Computed values

Formula & Symmetry & Case & Functional & Remark & Result & experimental value \\
\hline
diamond cubic Si & Fd-3m & - & HSE06 & - & computed VBM–CBM gap 1.2 eV & band gap 1.1 eV (bulk) \\
InAl$_2$As$_3$ & Cm, monoclinic & - & MACE-MPA-0 (machine-learned potential) & - & lowest zone-center optical phonon frequency (negative if imaginary) 47.43 1/cm & - \\
willemite-II Si3N4 & I-43d & - & PBEsol & - & static dielectric constant κ 9 & Si3N4 (phase not stated): static permittivity 7 (microwave) \\
CdZnO2 & P-4m2 & -2.4% biaxial strain in the (001) plane & HSE06 & - & computed VBM–CBM gap 1.4 eV & - \\
BaSrZr2O6 & P4/mmm & - & r2SCAN & doubtful & orientationally averaged effective hole mass (harmonic average) 1.238 m₀ & - \\
NaBiZr$_2$O$_6$ & R3, rhombohedral & - & r2SCAN & - & enthalpy of formation -2.8 eV atom⁻¹ & - \\
NbZrCN & R3m, rhombohedral & - & PBEsol & - & average volume per atom 12 Å3/atom & - \\
Ga$_6$AlP$_2$As$_5$ & Cm, monoclinic & under uniaxial strain of +1% in the [100] direction, other dimensions fixed & GFN1-xTB (tight binding) & - & strain energy 0.648 meV per atom; longitudinal stress in uniaxial tension (+) or compression (−) 0.903 GPa & - \\
w-BN & - & under biaxial strain of +1.6% in the (11$\bar{2}$0) plane & PBEsol & - & out-of-plane strain normal to (11$\bar{2}$0) -0.313 % & - \\
Cs$_6$OCl$_4$ & R$\bar{3}$c, rhombohedral & - & PBE & - & cell length a 13.58 angstrom; length of lattice vector c 16.95 angstrom; ρ$_{calc}$ 3.516 g/cc; mean nearest-neighbour (NN) spacing 3.135 angstrom & a = 13.247, c = 16.58 Å (diffraction) \\
W4SSe7 & Pm & - & GFN1-xTB (tight binding) & - & orientationally averaged effective hole mass (harmonic average) 0.792 m₀ & - \\
Ti2CN & R-3m & +2.25% biaxial strain in the (0001) plane, other dimensions held & GFN1-xTB (tight binding) & - & strain energy 17.70 meV per atom; direction-averaged in-plane stress σ$_{ip}$ (positive for tension) 11.86 GPa & - \\